Computed values

potassium silver indium selenide (KAgIn2Se4) [I-4]
functional: DFT-PBE
atomic volume: 32 Å³ per atom

WMoSe2Te2 [P3m1], -1.5% (0001) biaxial strain, out-of-plane dimension fixed
functional: optB88-vdW
orientationally averaged effective hole mass (harmonic average): 1.179 m0
E_strained − E_unstrained: 6.612 meV atom⁻¹
mean in-plane stress (negative in compression): -2.859 GPa

MoPt [Pmma]
functional: MACE-MPA-0 (machine-learned potential)
formation enthalpy: -0.3 eV per atom

ZnSiN2 (zinc silicon nitride) [P-6m2], at p = 3 GPa
functional: PBE+D3(BJ)
atomic volume: 11 Å³ per atom

InAlP2 [P-4m2]
functional: revPBE+D3(BJ)
atomic volume: 22 Å³ per atom

YNbO4 (yttrium orthoniobate) [P21], -3% (001) biaxial strain, out-of-plane dimension fixed
functional: HSE06@PBE
computed minimum direct band gap: 4.754 eV
experiment: unstrained YNbO4 (C2/c): band gap = 4.1 eV

ZrN [P63/mmc], +0.75% biaxial strain in the (10-10) plane
functional: revPBE
remark: doubtful
average electron speed at the Fermi level: 4.524 10⁵ m/s

L12 scandium trialuminide
functional: DFT-PBE
density of states within about 0.2 eV of the Fermi energy: 0.341 states/eV per atom
average electron speed at the Fermi level: 6.968 10⁵ m/s

intermetallic Hf4Fe5Ni3 [P63/mmc]
functional: DFT-PBE
atomic volume: 14 Å³ per atom

scandium gallium tungsten oxide (Sc3Ga3WO12) [R3], using the In3Ga3WO12 cell parameters
functional: DFT-HSE06
computed band gap: 4.6 eV

GaBNP [P3m1], on the lattice of AlBNP
functional: DFT (LDA)
density of states within about 0.2 eV of the Fermi energy: 0.209 states/eV per atom

niobium tungsten silicide (Nb4WSi5) [R-3m]
functional: PET-MAD-S 1.6 (machine-learned potential)
K_0: 149 GPa

SbO2 (antimony(III,V) oxide) [Fm-3m]
functional: SevenNet-0 (machine-learned potential)
formation enthalpy: -1.0 eV per atom
experiment: Sb2O4 (cervantite, Pna21): formation enthalpy = -907.5 kJ/mol (298.15 K)

magnesium zinc aluminum oxide (MgZnAl4O8) [F-43m], uniaxial strain ∥ [001]: -3%, transverse dimensions constant
functional: DFT-PBE
average distance from each atom to its closest neighbor: 1.908 Å
shortest Mg–neighbor distance in the first coordination shell: 1.938 Å
distance from Mg to its farthest first-shell neighbor: 1.938 Å

ferroelectric LN, (0001) in-plane biaxial strain of +3%
functional: DFT (LDA)
a: 5.224 Å
unit-cell edge length c: 13.45 Å
D_calc: 4.634 g/cm3
average distance from each atom to its closest neighbor: 1.933 Å
shortest Li–neighbor distance in the first coordination shell: 2.099 Å
distance from Li to its farthest first-shell neighbor: 2.246 Å
experiment: unstrained LiNbO3 (ferroelectric, R3c): a = 5.15, c = 13.863 Å (single crystal, 298 K); unstrained LiNbO3 (trigonal 3m, R3c): density = 4.64 g/cm³ (single crystal)

silver aluminum oxide (Ag3AlO3) [R32]
functional: WC
density of states within about 0.2 eV of the Fermi energy: 0.497 states/eV per atom

zinc-blende scandium mononitride [F-43m]
functional: GW (G0W0@PBE)
computed band gap: 3.4 eV
experiment: ScN (Fm-3m): band gap = 0.9 eV

Mn5Co4Pd [P4/mmm]
functional: PET-OMat-S (machine-learned potential)
G_Hill: 78.76 GPa
VRH-averaged elastic modulus E: 207.4 GPa
C11: 249.5 GPa
C12: 126.2 GPa
C13: 169.8 GPa
C33: 295.0 GPa

Ge2SSe, sheet, in-plane uniaxial ε = +2%, ⊥ shortest lattice translation, other dimensions kept constant
functional: CHGNet 0.3.0 (machine-learned potential)
remark: doubtful: it relaxed to a cell whose proportions differ from the given one's by over 8%
E_strained − E_unstrained: 0.442 meV atom⁻¹
in-plane uniaxial stress (+ tensile, − compressive): 0.155 N/m

intermetallic CoFe [P-6m2]
functional: DFT-r2SCAN
atomic volume: 11 Å³ per atom
experiment: CoFe (Pm-3m): volume = 11.66 Å³/atom (diffraction)

cubic LaAlO3 [Pm-3m], +1.6% biaxial strain in the (001) plane, other dimensions held
functional: r2SCAN+D4
remark: doubtful
orientationally averaged effective hole mass (harmonic average): 0.916 m0

potassium lanthanum titanium oxide (KLaTi2O6) [Pmm2]
functional: DFT-PBE
computed minimum direct band gap: 2.518 eV

AlBNAs [P-6m2], at p = 3 GPa
functional: PET-OMAD-S+D3(BJ) (machine-learned potential)
wavenumber of the lowest-lying optical phonon at the Brillouin zone centre (negative if imaginary): -206.3 cm-1

iridium palladium germanide (IrPdGe2) [Pmc21]
functional: DFT-PBEsol
density of states within about 0.2 eV of the Fermi energy: 0.186 states/eV per atom